Compound, Space group, Case, Method, Remark, net magnetic moment μ [μB per atom], experimental value
SrCuF6, R-3m, -, PBEsol, doubtful, 0.12, -
D019 Co3Pt, -, spins parallel, WC, -, 1.43, -
K2CrSe2, Ibam, -, r2SCAN, not the ground state, 0.80, -
FeCuSb2O6, R3, -, PBEsol, -, 0.50, -
Hf3Zr2MnGaSb2, Amm2, spins ferromagnetic, vdW-DF, -, 0.36, -
UPd2Ge2, I4/mmm, -, rVV10, not the ground state, 0.50, -
RuGaO3, R-3, on the lattice of RuAlO3, PBEsol, -, 0.20, -
CrPt3, P63/mmc, spins up-down-up-down, OFR2, -, 0.00, "CrPt3 (Pm-3m): net moment = 0.63 μB/atom (from the magnetisation, on an annealed alloy)"
Ti2Ta2AgCu5, P4mm, -, BLYP, -, 0.00, -
Ni2VTaO6, R3, -, OFR2, -, 0.20, -
FePdSb, P4/nmm, spins up-up-down-down, r2SCAN, -, 0.00, -
Ta3Nb2CrC6, P3m1, -, PBEsol, -, 0.13, -
FeCo2Ir2ZnGa2, P-4m2, -, PBEsol, -, 0.58, -
MnFe2Pt2Ni5, P4/mmm, +1% uniaxial strain along [100], BEEF-vdW, -, 1.22, -
CoPt4, I4/mmm, spins ferromagnetic, r2SCAN-L, -, 0.59, -
Sr2YRuO6, P4/mmm, -, r2SCAN, doubtful, 0.29, -
SiMnSe4, C2/m, -1% biaxial strain in the (100) plane, HSE12s, -, 0.50, -
Cu2MnSiS3Se, Cm, at 2.5 GPa, r2SCAN0, -, 0.62, -
Fe7Co2Al3, Immm, Immm order with 33% unlike pairs, PBEsol, -, 1.32, -
Cs2MnFeC6N6, Fm-3m, -, r2SCAN, -, 0.31, -
WPt2Co, Cmcm, at 2 GPa, LDA, -, 0.06, -
Cr2FePt9, P4/mmm, -, r2SCAN+rVV10, -, 0.93, -
Fe4CoGa5, P4/mmm, +1% biaxial strain in the (001) plane, BEEF-vdW, -, 0.24, -
PuRuB4, Cmmm, -, LDA, not the ground state, 0.73, -
La2Ni17, R-3m, on the lattice of La2Fe17, r2SCAN, -, 0.45, -
Fe4ZnGa3, R-3m, -1.6% uniaxial strain along [1-100], PBEsol, -, 0.51, -
MnCuZn6, P4/mmm, +2% biaxial strain in the (001) plane, OFR2, -, 0.39, -
Sc3NbMn4, Pmmm, -, PBEsol, -, 0.66, -
CoAu2AgIn2, R3m, on the lattice of PdAu2AgIn2, r2SCAN+rVV10, -, 0.32, -
PrAg2In, Fm-3m, -, PBEsol+SOC, not the ground state, 0.53, -
MnPd3Ni4, I4/mmm, -, PBEsol, -, 0.85, -
OsReO6, -, atomically thin sheet, r2SCAN+rVV10, -, 0.15, -